First-principles data

crystal	space group	system	experimental value	theory	remark	result
In3AlO6	R3	Cd-for-In substitution (site 3 of 3), 1 in 12	-	optB88-vdW	doubtful: it includes the strain energy of another functional's geometry	substitutional energy 2.6 eV
CoAgCu2Al6	P3m1	-	-	r2SCAN	-	DOS within ~0.4 eV of E_F 0.206 states/eV per atom
Al4P2AsSb(0 1 0) surface	Cm	6.1 Å film	-	HSE06	doubtful: the step to a band edge, which was taken from another method's bands, may not hold here	theoretical bandgap energy 0.8 eV
Ta2O5	Pmmn	(010) surface, 13.0 Å film	-	PBEsol	-	average nearest-neighbor distance ⟨d_NN⟩ 1.928 angstrom; separation of the film's two opposite outermost atomic planes 11.01 angstrom; shortest interatomic contact 1.880 angstrom
VTaC2	R-3m	(11-20) surface, 6.2 Å film	-	PBE	-	DOS within ~0.2 eV of E_F 0.563 states/eV per atom
InGa2PAs2	P3m1	Si-for-Ga substitution (next to 1 As and 3 P), 1 in 8	-	PBE	-	a-axis lattice constant 4.119 angstrom; unit-cell parameter c 10.08 angstrom; avg. dopant–NN distance (4 neighbors) 2.392 angstrom; change in average atomic volume 0.031 %
gray tin (Sn)	-	-	-	PBEsol	-	DOS within ~0.4 eV of E_F 0.087 states/eV per atom
YRh2Ge2	I4/mmm	(100) surface, 8.2 Å film	-	rev-vdW-DF2	doubtful: it includes the strain energy of another functional's geometry	surface energy σ 1.8 J m-2
NiFe(11-20) surface	P-6m2	4.9 Å film	-	PBE	-	magnetic moment per atom 1.8 Bohr magnetons per atom
A15 Nb3Ge	-	Al-for-Ge substitution, 1 in 8	-	r2SCAN	-	a-axis lattice constant 5.149 angstrom; avg. dopant–NN distance (12 neighbors) 2.896 angstrom; change in average atomic volume 0.278 %
Mo2SSe3	Cm	-	-	PBE+D3(BJ)	-	a-axis lattice constant 12.64 angstrom; cell length b 3.250 angstrom; unit-cell parameter c 5.625 angstrom; mass per unit volume 6.694 g/cm³; average nearest-neighbor distance ⟨d_NN⟩ 2.463 angstrom; lattice parameter β (conventional cell) 98.42 °
Li2Ag(11-20) surface	R3m	5.9 Å film	-	PBE	-	average nearest-neighbor distance ⟨d_NN⟩ 2.638 angstrom; separation of the film's two opposite outermost atomic planes 5.489 angstrom; shortest interatomic contact 2.622 angstrom
α-Hf(11-20) surface	-	6.4 Å film	bulk Hf (P63/mmc): band gap = 0 eV (a metal, no gap)	optB88-vdW	-	theoretical bandgap energy 0.0 eV
Ta2Nb4O15	Cm	-	-	r2SCAN	-	formation enthalpy -3.0 eV atom⁻¹
wurtzite MgSe(10-10) surface	P63mc	7.3 Å film	-	RPBE+D3	-	IP 6.3 eV
ScAlZnO4	R3m	-	-	WC	-	mean atomic volume 11 Å³/atom
Al2InGaTe3Se(0 1 0) surface	Immm	14.6 Å film	-	r2SCAN	-	surface energy σ 0.3 J m-2
fcc Co(1 1 0) surface	-	7.4 Å film	Co (Fm-3m): mean surface energy = 1.95 J/m² (solid-vapour, near melting point)	CHGNet 0.3.0 (machine-learned potential)	-	surface energy σ 1.7 J m-2
InGaTe2(11-20) surface	R-3m	4.3 Å film	-	PBEsol	-	surface energy σ 0.3 J m-2
NiSi	-	(001) film, about 11 Å thick	-	PBE	-	vacuum work function 4.5 eV
YSc2In2N5	Imm2	-	-	PBEsol0	-	theoretical bandgap energy 2.7 eV
In3NPSb	P3m1	-	-	PBEsol	-	DOS within ~0.2 eV of E_F 0.195 states/eV per atom; G_VRH 22.02 GPa; Hill-averaged Young's modulus 59.11 GPa; elastic stiffness constant C11 91.87 GPa; elastic stiffness constant C12 44.58 GPa; elastic stiffness constant C13 42.75 GPa
zinc blende CdSe(1 1 0) surface	-	11.0 Å film	-	Stillinger-Weber (force field)	-	surface energy σ 0.8 J m-2
InGaAl2P4(11-20) surface	R3m	9.8 Å film	-	PBE	-	CBM depth below vacuum 4.4 eV
Li3Zn2SbO6	C2/m	-	-	PET-MAD-S 1.6+D3(BJ) (machine-learned potential)	-	mean atomic volume 9 Å³/atom
Ir2Co3(0 0 1) surface	Immm	19.4 Å film	-	r2SCAN	-	DOS within ~0.2 eV of E_F 1.112 states/eV per atom; spin polarization ratio near the Fermi energy -35.62 %; largest on-site spin moment 2.078 Bohr magnetons
orthorhombic Bi2Se3(1 0 0) surface	Pnma	11.7 Å film	-	PBE+D3(BJ)	-	CBM depth below vacuum 4.4 eV
cotunnite-type ZrO2	Pnma	-	ZrO2 (P21/c): volume = 11.88 Å³/atom (diffraction)	r²SCAN+D3(BJ)-ATM	-	mean atomic volume 10 Å³/atom
rutile HfO2	P42/mnm	-	HfO2 (tetragonal, P42/nmc): density = 10.01 g/cm³ (theoretical density)	r2SCAN	-	a-axis lattice constant 4.816 angstrom; unit-cell parameter c 3.206 angstrom; mass per unit volume 9.399 g/cm³; average nearest-neighbor distance ⟨d_NN⟩ 2.078 angstrom; shortest interatomic contact 2.078 angstrom
CuNi3Sn2(0 0 1) surface	Immm	19.1 Å film	-	PBE	-	vacuum work function 4.4 eV
HfTiSi2(11-20) surface	R-3m	7.6 Å film	-	PET-OMAD-S (machine-learned potential)	-	surface energy σ 2.1 J m-2
Ce2RuFeSi2	P-4m2	-	-	PBEsol	-	a-axis lattice constant 4.077 angstrom; unit-cell parameter c 6.622 angstrom; mass per unit volume 7.441 g/cm³; average nearest-neighbor distance ⟨d_NN⟩ 2.564 angstrom; avg. distance from Ru to its 4 NNs 2.380 angstrom